Simulation summary

When orthorhombic Cu1 K1 O2 in Cmcm (temperature: 300) is calculated with Boltzmann equation in r2SCAN+U, the directionally averaged κL at room temperature (BTE, r2SCAN+U) is 6.19 W/m·K, the lowest directional κL at room temperature (r²SCAN+U) is 2.11 W/m·K, the ratio of the largest to the smallest principal lattice thermal conductivity at room temperature in r2SCAN with a Hubbard U correction is 6.2, the r2SCAN+U average phonon linewidth-to-frequency ratio at room temperature is 2.5 % and the relative contribution of phonon coherences to the lattice thermal conductivity at room temperature (BTE, r2SCAN+U) is 4.01 %.
When cubic Ir1 Mg2 Zr1 in Fm-3m is calculated with r2SCAN, the mean interband contribution to Im ε between 800 and 2500 nm is 28.3, the mean absorption cross section per unit volume of a small sphere in water at wavelengths from 700 to 1350 nm is 3.0 μm² per μm³ and the mean absorption cross section per unit volume of a small sphere in water at wavelengths from 400 to 700 nm is 23.8 μm² per μm³.
We ran r2SCAN on cubic B6 Co23 in Fm-3m and found that its net magnetization is 1.19 μB/atom.
We ran r2SCAN+rVV10 on orthorhombic As1 Br1 Hg1 Zn1 in Pna21 and found that its V/N is 29.2 Å³/atom.
We ran r2SCAN0 on Y2W3O12 in P-1 and found that its static dielectric constant κ is 7.3.
When orthorhombic Li2 O5 Si2 in Ccc2 is calculated with r2SCAN, the G-modulus is 53 GPa and the modulus of elasticity is 130 GPa. When Li2 O5 Si2 (Ccc2) is measured, the Young's modulus is 122 GPa (polycrystal, 295 K, ultrasonic resonance). When Li2 O5 Si2 (amorphous) is measured, the shear modulus is 30 GPa.
We ran G0W0 with spin-orbit coupling on HgTiO3 in R3c and found that its computed electronic band gap is 2.57 eV.
When trigonal Bi2 Te1 in P-3m1 is calculated with r2SCAN+D4, the crystallographic density Dx is 8.52 g/cm^3, the energy above the convex hull of competing phases is 6 meV atom⁻¹ and the electronic density of states at the Fermi level N(EF) is 0.042 per eV per atom.
We ran r2SCAN on Cu2WO4 in R-3 and found that its heat of formation is -1.42 eV atom⁻¹.
We ran HSE06 on tetragonal As4 Ge5 Ni1 in I-4 and found that its heat of formation is -0.04 eV atom⁻¹.
When cubic Cl1 Na4 O12 V3 Zn3 in P-43n is calculated with r2SCAN, static, by perturbation theory, the static powder d_eff is 2.17 pm/V and the largest static nonlinear optical coefficient d for parallel polarisations is 2.96 pm/V.
When trigonal As1 Bi2 I3 S1 Te2 in P3m1 is calculated with HSE06 with spin-orbit coupling, the overall uniaxial spin fraction at the conduction band minimum in HSE06 is 50 %, the valley splitting at the valence band maximum (HSE06) is 0.000 meV and the HSE06+SOC band gap indirectness (E_dir − Eg) is 0.01 eV.
We ran DD-RSH-CAM on cubic Be1 O1 in F-43m and found that its computed difference between the lowest direct and fundamental band gaps (E_dir − Eg) in DD-RSH-CAM is 0.74 eV.
We ran r2SCAN+U on 3R-CuRhO2 (temperature: 300) and found that its largest eigenvalue of κ_lat (r2SCAN+U, phonon BTE, T = 300 K) is 75.49 W/m·K, its r2SCAN+U BTE mean phonon thermal conductivity at room temperature neglecting phonon-isotope scattering is 75.08 W/m·K, its four-phonon contribution to the total scattering rate of heat-carrying phonons at room temperature (BTE, r2SCAN+U) is 21.2 %, its Λ50 (r2SCAN+U phonon BTE, 300 K) is 80.3 nm, its BTE-calculated LTC along the a axis at room temperature using r2SCAN+U is 75.49 W/m·K and its κ_lat,b (300 K, BTE, r²SCAN+U) is 75.49 W/m·K.
We ran r2SCAN on a (110)-oriented orthorhombic ordered Hf0.5Ti0.5O2 surface in Pbcn and found that its valence band maximum below the vacuum level is 7.04 eV.
When monoclinic Cl1 P1 Pt1 S1 in Pc is calculated with r2SCAN with the gap of HSE06, with independent particles, the thin-film extinction coefficient (k) at λ = 248 nm is 1.41 and the film n at 248 nm is 2.66.